DFT results

- Pb4SSe2Te in P4/mmm, +0.5% biaxial strain in the (001) plane: DFT (r2SCAN) minimum optical phonon frequency ω_min at the Γ point (imaginary modes negative) -75.26 cm^-1
- YInGa2N4 in I-4: vdW-DF-cx volume 13.8 A^3/atom
- Ba2SrAg in P4/mmm: r2SCAN+D3(BJ) computed energy gap 0.00 eV
- NbAg3S2TeSe in Cm, #8, +2% biaxial (001) strain at constant perpendicular cell length: DFT-PBEsol computed direct band gap 1.726 eV
- Ba2SrBi2 in P-3m1: PET-OMat-S+D3(BJ) (machine-learned potential) elastic stiffness constant C44 12.87 GPa, Poisson's ratio (Voigt–Reuss–Hill average) 0.324, polycrystalline longitudinal sound velocity 2.557 km/s, aggregate shear-wave velocity V_S 1.304 km/s, Θ_D (elastic) 123.1 K
- InAlP2 in I-42d, -1.5% biaxial strain in the (001) plane: PET-OMat-S (machine-learned potential) minimum optical phonon frequency ω_min at the Γ point (imaginary modes negative) 79.41 cm^-1
- Ga2Zn2AlBa in P-3m1, #164: PET-OMat-S (machine-learned potential) volume 22.4 A^3/atom
- Sn2Ag in I4/mcm, #140: hybrid DFT (HSE06) volume 23.8 A^3/atom
- In2AuLa3 in P4/mmm, #123: r2SCAN+D3(BJ)-ATM computed energy gap 0.00 eV
- Sc2S in P63mc, #186: DFT-PBEsol enthalpy of formation -1.33 eV per atom
- RuLaGe in P4/nmm, #129: DFT (r2SCAN) lattice constant a 4.338 Å, cell parameter along the c axis 7.078 Å, density 7.794 g cm⁻³, avg. NN distance r_NN 2.702 Å
- CuCdPt2 in P4mm, #99, constrained to the Pt2AuCu lattice: r2SCAN-L density of electronic states g(E) within roughly 0.2 eV on either side of the Fermi level 0.467 states/eV per atom, mean Fermi speed 7.155 10⁵ m/s
- MoSrF6 in C2/m, #12: HSE03 magnetic moment 0.25 μB/atom
- IrNbSi in F-43m, #216: PET-MAD-S 1.6 (machine-learned potential) volume 17.4 A^3/atom; vs observed: IrNbSi (Pnma): volume = 14.76 Å³/atom (diffraction)
- tin carbide (SnC) in P3m1, #156: DFT (r2SCAN) volume 16.1 A^3/atom
- Cu3SbTe4 in I-42m, #121: DFT (r2SCAN) volume 27.9 A^3/atom
- Rh4Nb4SbP3 in P-43m, #215: MACE-MPA-0 (machine-learned potential) volume 17.8 A^3/atom
- TiTa2Nb3 in P4/mmm, -1.5% uniaxial strain along [110]: DFT (r2SCAN) volume 17.8 A^3/atom
- AgLaZnCa in P4mm, #99: hybrid DFT (HSE06) (remark: without LO-TO splitting) maximum zone-center phonon frequency (no LO-TO splitting) 160 cm^-1
- CsHg2InSe4 in I222: DFT-PBEsol (remark: without LO-TO splitting) maximum zone-center phonon frequency (no LO-TO splitting) 240 cm^-1
- Al2Ga2PAs3 in Fmm2, #42: DFT-PBEsol minimum optical phonon frequency ω_min at the Γ point (imaginary modes negative) 86.11 cm^-1
- Ca4TeSe3 in Pm-3m, #221: AM05 computed energy gap 1.80 eV
- GaAg2BS4 in I-4, #82: PBEsol0 computed direct band gap 3.543 eV
- MnGa2S3O in P1: DFT-PBEsol (remark: doubtful) hole conductivity effective mass (directional harmonic mean) 1.681 m0
- HfGeS in P4/nmm, #129: DFT (r2SCAN) maximum zone-centre phonon frequency ω_max of the modelled cell 318.5 cm^-1
- Au2TeS in Cmc21, #36: DFT (r2SCAN) (remark: doubtful: it relaxed to a cell whose proportions differ from the given one's by over 8%) minimum optical phonon frequency ω_min at the Γ point (imaginary modes negative) 16.82 cm^-1
- Al3CoRu2 in Cmmm, #65: DFT (r2SCAN) minimum optical phonon frequency ω_min at the Γ point (imaginary modes negative) 122.3 cm^-1
- CuPtWTi in Pmmm, #47: MACE-MPA-0 (machine-learned potential) (remark: doubtful: it relaxed to a cell whose proportions differ from the given one's by over 8%) bulk modulus K 232 GPa
- MgPt2Ga in P4/mmm: PET-MAD-S 1.6 (machine-learned potential) minimum optical phonon frequency ω_min at the Γ point (imaginary modes negative) 63.56 cm^-1
- SnCd2Ti in P4/mmm, #123, constrained to the TiAu2Sn lattice: DFT-PBEsol product of resistivity and electron mean free path in the ab plane 15.88 10⁻¹⁶ Ω m², bulk resistivity × MFP, c direction 18.31 10⁻¹⁶ Ω m²
- CdZnLa2Cs2S6 in Amm2, #38: WC (remark: doubtful: it includes the strain energy of another functional's geometry) enthalpy of formation -1.67 eV per atom
- Sb2Te2O7 in C2/m, #12: MACE-MPA-0 (machine-learned potential) enthalpy of formation -1.29 eV per atom